Calculated properties

* Al2GaP3 (Cmc21): r²SCAN net spin moment 0.0 μB per atom
* CaCu4In2Zn5 (001) (P4/mbm): r²SCAN specific surface energy 1.1 J/m^2
* tungsten dinitride (WN2) (P6422), H interstitial defect: a hydrogen-like model (on r2SCAN's band mass) (remark: a hydrogen-like estimate) position of the defect's donor level below E_CBM 0.01 eV, ionisation energy of the defect's deepest level with respect to the closer band edge 0.01 eV
* bismuth dioxide (BiO2) (C2/c), ion: O, by: vacancy, directions: 1: r2SCAN+D4 (on a learned potential's structures, which DFT didn't relax again where its forces were small, with any size correction from that potential's own relaxations) (remark: here with no correction for the supercell's size) O vacancy migration barrier along the lowest-energy path 0.45 eV
* HfNi3 (P63/mmc): r²SCAN transport spin polarisation Pt (negative for minority spin) 0.00 %, lowest plasma frequency ωp along any direction 2.17 eV, maximum plasma frequency over all directions 2.95 eV, electron mean free path–resistivity product λρ_0 33.8 10⁻¹⁶ Ω m², ρλ along the best axis 19.7 10⁻¹⁶ Ω m², resistivity scaling figure of merit ρ0 × λ (worst axis) 52.8 10⁻¹⁶ Ω m²
* Na2MgNb4O8 (P2/m), (001) surface: r²SCAN specific surface energy 1.1 J/m^2
* AsBa2LaO8Zr3 (Pmma), H interstitial defect: the study of a defect (r2SCAN, against HSE06's band edges) defect formation enthalpy at mid-gap EF under the growth conditions most favourable to the defect 1.04 eV
* magnesium tantalate (MgTa2O6) (C2/m): HSE atomic volume 12 Å3/atom; vs expt.: MgTa2O6 (P42/mnm): volume = 11.38 Å³/atom (diffraction)
* AlTi6Zn (P-6m2): r²SCAN ΔHf -0.2 eV atom⁻¹
* LaNd2O7Ta (Cmcm): HSE atomic volume 15 Å3/atom
* Hg5In2S8 (001) (I-4m2): r2SCAN+rVV10 (remark: may be polar) specific surface energy 1.1 J/m^2
* Mo2O13Tc2 (Cmc21): r2SCAN+U+rVV10 calculated bandgap 2.5 eV
* As4Mg4Sn (P-43m): HSE calculated bandgap 0.0 eV
* Al2Ga2GeSb2Te (P21212): r2SCAN+rVV10 net spin moment 0.0 μB per atom
* CuF6Ni (P-1): HSE largest atomic magnetic moment 1.28 μ_B, magnetization 0.13 T
* Tl3InTiGeO10 (P21/m): HSEsol atomic volume 12 Å3/atom
* AcAs2Li3 (P-3m1): HSE calculated Eg^dir 1.49 eV, calculated band gap with SOC 1.02 eV
* Co11Mn2Pt7 (P-1): r²SCAN G 82 GPa, tensile modulus 217 GPa
* Nb2Ni9Ta (I4/mmm), slab: large: r²SCAN (remark: −0.80 eV and −0.90 eV on other faces) ΔE_H* (r2SCAN) -0.66 eV
* LiMgNaSbSe4Tl (P63mc): r2SCAN+rVV10 mass per unit volume 5.15 g/cc, formation energy with respect to competing phases 26 meV atom⁻¹, cohesion energy 3.22 eV atom⁻¹
* FeMn2N3 (0001) (P63/mmc): RPBE DFT-RPBE adsorption energy Ead of molecularly adsorbed H2O -0.16 eV
* As4Mg2SiSn (I-4): HSE calculated Eg^dir 1.90 eV
* Ga2Mg2S3Te2 (P-3m1): r2SCAN+rVV10 net spin moment 0.0 μB per atom
* Mg2RhGa (P63/mmc), (0001) surface, slab: large: RPBE adsorption energy of atomic hydrogen at the GGA-RPBE level -0.35 eV, CH3 adsorption energy (RPBE) 0.91 eV, difference in adsorption energy (H minus CH3) calculated with the RPBE functional -1.25 eV
* PtGeSe (Pca21), interstitial H: r2SCAN+rVV10, against HSE06's band edges formation energy of H_i⁺ at the VBM 1.06 eV
* CuY (010) (Cmcm): r²SCAN specific surface energy 1.0 J/m^2
* K4MnNb2Te8 (P-1): r2SCAN+rVV10 net spin moment 0.0 μB per atom
* Ag2Te4TiTl2 (P42/mcm): r2SCAN+rVV10 atomic volume 31 Å3/atom
* BGaW (061) (Cmcm): r²SCAN specific surface energy 1.9 J/m^2
* Ca2HgSn3As2Se2 (P-3m1): r2SCAN+rVV10 atomic volume 27 Å3/atom
* orthorhombic lanthanum gallate (Pnma), Mg incorporated on the Ga sublattice: the study of a defect (r2SCAN, against HSE06's band edges, with one trapped carrier's self-interaction removed) defect formation enthalpy at mid-gap EF under the growth conditions most favourable to the defect -0.64 eV
* tricalcium silicate (Ca3SiO5) (P4/ncc): r²SCAN ΔHf -3.3 eV atom⁻¹; vs expt.: Ca3SiO5 (phase not stated): formation enthalpy = -2931 kJ/mol (298 K)